Simulation summary

Task: estimate the PBE+D3 result for GaNaSSe (space group P-6m2).
Answer: mean density of states in a window of roughly ±0.2 eV centred on E_F 0.472 states/eV per atom

Q: What does LDA give for a two-dimensional structure of ZrYCl2 (under an in-plane biaxial strain of +3.6%) (remark: doubtful)?
A: The vacuum work function is 5.02 eV.

Q: What does PBE give for MgZnO2 (space group R3m) (+0.8% biaxial strain in the (0001) plane)?
A: The mean atomic volume is 12.6 Å3/atom.

Task: estimate the PBEsol result for strontium copper tellurate (Sr2CuTeO6) (space group I4/mmm) (same cell size and shape as Ba2CuTeO6) (remark: doubtful).
Answer: spin polarization around the Fermi energy -30.95 %

Task: estimate the PBEsol result for SnPb6S7 (space group R-3).
Answer: unit-cell edge length a 11.01 Å, lattice parameter c 10.17 Å, theoretical density 7.407 g/cm^3, ⟨d_NN⟩ 2.916 Å, shortest S nearest-neighbour distance 2.893 Å and d_max from S to its first coordination shell 2.975 Å

Task: estimate the r²SCAN+D3(BJ) result for AuCu3-type Bi3La (remark: doubtful).
Answer: average Fermi velocity 8.717 10⁵ m/s

Q: What does PBEsol+U give for a sheet of MnI2?
A: The ionisation energy is 5.94 eV.

Task: estimate the LDA result for CuAgBr2 (space group P3m1) (remark: without LO-TO splitting).
Answer: maximum zone-center phonon frequency (no LO-TO splitting) 189 cm-1

Task: estimate the r²SCAN result for ScAlNb2O8 (space group C222) (+2.4% biaxial strain in the (010) plane) (remark: doubtful).
Answer: conduction-band effective mass 0.53 m₀

Task: estimate the LAK result for CrGeO3 (space group R-3).
Answer: net spin moment 0.00 Bohr magnetons per atom

Task: estimate the PBEsol result for TiAl3O6 (space group R3).
Answer: theoretical density 4.107 g/cm^3, ⟨d_NN⟩ 1.882 Å, unit-cell edge length a 4.877 Å, lattice parameter c 13.24 Å and average of the 6 shortest interatomic distances from the Ti site 2.041 Å

Task: estimate the GW (G₀W₀@PBE) result for quicklime (CaO).
Answer: calculated minimum direct energy gap 6.343 eV
Experiment gives it a smallest direct gap of 7.08 eV (assigned to Γ though others put the least direct gap at X, at an unstated temperature).